Calculated properties

## Cs5CuO2Po in #123
HSE results
computed band gap: 1.80 eV

## potassium trifluoromanganate in #74
HSE results
computed band gap: 5.22 eV

## AgPd2Rh in #166
r²SCAN results
computed band gap: 0.00 eV

## S5U2Zr in #62
HSE results
computed band gap: 0.10 eV

## Li4Mn3O16P4V in #6
HSE results
computed band gap: 3.67 eV

## Co4Ge13Sm3 in #223
r²SCAN results
remark: 4f levels left out
computed band gap: 0.00 eV

## GaNi5Pt6 in #65
r²SCAN results
computed band gap: 0.00 eV

## Ca3Cl2Cu2O4 in #139
r2SCAN+U results
computed band gap: 1.19 eV
experiment: band gap 1.4 eV (single crystal, 77 K, scanning tunnelling spectroscopy)

## Cs10Po4Se in #87
r2SCAN+rVV10 results
computed band gap: 1.78 eV

## Cs3TlHg2Br8 in P-3m1
HSE results
computed band gap: 2.50 eV

## Ag2Zr(PO4)2 in P-3
HSE results
computed band gap: 4.77 eV

## MgTe3Y2 in #167
r2SCAN+rVV10 results
computed band gap: 0.00 eV

## Co3Rh in #25
HSE results
computed band gap: 0.00 eV

## Nb2Te in P4/nmm
HSE results
computed band gap: 0.00 eV

## AcNaS4Sr2 in #10
HSE results
computed band gap: 2.79 eV

## Pb2CrTaO6 in Fm-3m
HSE results
computed band gap: 3.65 eV

## AlBS4Zn in #82
r²SCAN results
computed band gap: 3.45 eV

## C9H11N3O4 in #4
HSE results
computed band gap: 2.87 eV

## Cu11Mg4O15 in Pm
HSE results
computed band gap: 2.95 eV

## O8Ta2Zn3 in #15
GW (G0W0 from r2SCAN) results
computed band gap: 5.82 eV
experiment: band gap 4.5 eV (powder, UV-Vis diffuse reflectance)

## FePt2Zn in P4/mmm
HSE results
computed band gap: 0.00 eV

## Cl6NaThTl in #163
HSE results
computed band gap: 5.23 eV

## F2H6MnN2 in #12
HSE results
computed band gap: 4.37 eV

## Bi2Sb6Sn3 in #166
HSE results
computed band gap: 0.00 eV

## AuRbS2Se in #15
HSE results
computed band gap: 2.34 eV

## Co2O7Sc2 in #88
HSE results
computed band gap: 2.30 eV

## CoPSc2 in #38
r²SCAN results
computed band gap: 0.00 eV

## LiPbYF6 in P-31c
HSE results
computed band gap: 6.79 eV

## Cl3H2ILa2 in #156
HSE results
computed band gap: 4.53 eV

## CoS5U2 in #15
HSE results
computed band gap: 0.94 eV

## VCl2F2 in P2/c
HSE results
computed band gap: 2.07 eV

## BiCr2NaO8 in #119
r²SCAN results
computed band gap: 2.56 eV